When Co2FeAl [Cmmm] (Cmmm order with 67% unlike pairs) is calculated with GGA-PBEsol, the DOS within ~0.4 eV of E_F is 0.450 states/eV per atom, the DOS spin polarization near E_F is -1.90 %, the largest local magnetic moment (spin contribution) is 2.764 μ_B and the ΔE relative to the Cmmm ordered structure (50% unlike pairs) is -15.74 meV atom⁻¹. In experiments on CoFe0.5Al0.5 (Pm-3m), the ordered moment is 2.68 μB (film, 10 nm, for Fe, 300 K, XMCD sum rules). We ran GGA-PBE on the lead tin titanium oxide Pb₂SnTiO₆ [Fm3̄m] ((001) in-plane biaxial strain of -2.25%) and found that its calculated band gap is 2.4 eV.